First-principles data

compound, symmetry, system, experimental value, theory, remark, result
LaTe2S, -, "neutral tellurium monovacancy (V_Te) in a sheet, 32-atom supercell, referenced to the pure elements", -, DFT-HSE06, doubtful: it includes the strain energy of another functional's geometry, defect formation energy 0.59 eV
CaAgCuSi2, I-4m2, -, -, DFT-PBEsol, -, mean atomic volume 17.2 Å³/atom
PdZrGe, P21/m, "neutral antisite palladium on the zirconium sublattice (Pd_Zr) (next to 5 Ge, 6 Pd and 4 Zr), 36 atoms per supercell", -, HSEsol, -, N(E) within ~0.4 eV of EF 0.276 states/eV per atom
Ru2LaGeN(100), Cmcm, d_slab = 3.9 Å, -, r2SCAN+SOC, -, theoretical VBM–CBM gap 0.00 eV
Al3GaIn2As6, P3m1, "neutral arsenic monovacancy (V_As) (site 2 of 6), 36-atom supercell, referenced to the pure elements", -, r2SCAN+rVV10, doubtful: it includes the strain energy of another functional's geometry, defect formation energy 2.63 eV
Al3InPd4La2, C222, "neutral aluminum monovacancy (V_Al) (5-fold site), 30-atom supercell, referenced to the pure elements", -, DFT-PBEsol, doubtful, defect formation energy 1.74 eV
GaAlBaO4, P63, -, -, DFT-PBEsol, doubtful: the cell and its end members may not have kept one structure, alloy formation enthalpy from the P6322 parent compounds BaAl2O4 and BaGa2O4 2.552 meV atom⁻¹
In2PdZr(110), P4/mmm, d_slab = 9.1 Å, -, DFT-HSE06, doubtful: it includes the strain energy of another functional's geometry, surface formation energy 1.23 J/m^2
Sn2V2NbS10, P-3m1, "hafnium at the tin position (Hf_Sn), substituted fraction x = 1/6", -, rVV10, -, N(E) within ~0.4 eV of EF 0.473 states/eV per atom; spin polarization around the Fermi energy 60.08 %; total spin moment ms of the cell 6.564 Bohr magnetons; largest atomic spin magnetic moment 1.135 Bohr magnetons
UK2O4, I4/mmm, -, -, HSE12, -, theoretical VBM–CBM gap 4.60 eV
Bi3Sb2Te2(100), C2/m, d_slab = 7.2 Å, -, DFT-r2SCAN, -, theoretical VBM–CBM gap 0.00 eV
HfB2, P-3m1, "tin at the hafnium position (Sn_Hf), substituted fraction x = 1/18", -, TM, -, N(E) within ~0.4 eV of EF 0.115 states/eV per atom
ferroelectric NbLiO3, -, "rhodium at the lithium position (Rh_Li), substituted fraction x = 1/14", undoped NbLiO3 (R3c): optical gap = 3.85 eV (optical absorption), DFT-HSE06, -, theoretical largest Eg near the Fermi energy 2.399 eV; theoretical gap between the highest occupied and lowest unoccupied levels 2.399 eV; total spin moment ms of the cell 2 Bohr magnetons; largest atomic spin magnetic moment 1.605 Bohr magnetons
L12 FeNi3, Pm-3m, "zirconium at the iron position (Zr_Fe), substituted fraction x = 1/8", -, MACE-MPA-0 (machine-learned potential), -, substitution energy E_sub -0.53 eV
GaV2, -, "(110) film, thickness of about 11 Å, with substitution of the outermost Ga by Sn", -, DFT-PBEsol, -, N(E) within ~0.2 eV of EF 1.161 states/eV per atom; spin polarization around the Fermi energy -15.90 %; largest atomic spin magnetic moment 0.502 Bohr magnetons
Au5Co(101), P4/mmm, d_slab = 11.1 Å, -, HSE12s, "doubtful: the cells may be in different spin or electronic states, so their differences needn't come from the stated change", magnetic moment 0.39 μ_B/atom
Al5CuHf, P4/mmm, "manganese at the copper position (Mn_Cu), substituted fraction x = 1/4", -, vdW-DF2, -, N(E) within ~0.4 eV of EF 0.358 states/eV per atom
Pt5Co(010), Cmmm, d_slab = 11.6 Å, -, DFT-HSE06, -, N(E) within ~0.2 eV of EF 0.612 states/eV per atom; spin polarization around the Fermi energy 1.85 %; largest atomic spin magnetic moment 2.561 Bohr magnetons
FeB-type TiSi, -, "platinum at the silicon position (Pt_Si), substituted fraction x = 1/16", -, vdW-DF, doubtful: it includes the strain energy of another functional's geometry, substitution energy E_sub 0.05 eV
In2Sb2S3Te3, Pm, "sheet, 1 layer", -, rev-vdW-DF2, -, N(E) within ~0.2 eV of EF 0.301 states/eV per atom
wolframite-type TaScO4, -, "gold at the scandium position (Au_Sc), substituted fraction x = 1/4", -, DFT-PBEsol, -, total spin moment ms of the cell 1.996 Bohr magnetons; largest atomic spin magnetic moment 0.865 Bohr magnetons
Al3GaInSb5, Cm, -, -, PET-OMat-S+D3(BJ) (machine-learned potential), without LO-TO splitting, top zone-centre optical mode 320 cm-1
Ta5Ga2Si, Fmmm, "neutral Ga-on-Si antisite, 32-atom cell, from the pure elements", -, AM05, doubtful: it includes the strain energy of another functional's geometry, defect formation energy 1.07 eV
B2 NiAl, Pm-3m, "Cr substituting for Ni, 25% Cr", -, DFT-HSE06, "doubtful: the average over energy may be far from the value at the Fermi level itself, and can even change the other way", N(E) within ~0.4 eV of EF 0.202 states/eV per atom